We ran hybrid DFT (HSE06) on CaAlSiH (P-3m1, trigonal) and found that its calculated least direct gap is 1.13 eV. When ScNbRhH2 (P4/nmm) is calculated with isotropic Eliashberg theory in PBEsol, the superconducting temperature by isotropic Eliashberg theory is 1.9 K. When HgInSb (P63/mmc) is calculated with r2SCAN+rVV10, the net moment is 0.00 μB/atom. We ran r2SCAN+rVV10 on thallium(I) fluoride (Pbcm, orthorhombic) and found that its volume is 20.4 Å³/atom. In experiments on TlF (Pbcm), the volume is 21.68 Å³/atom (diffraction).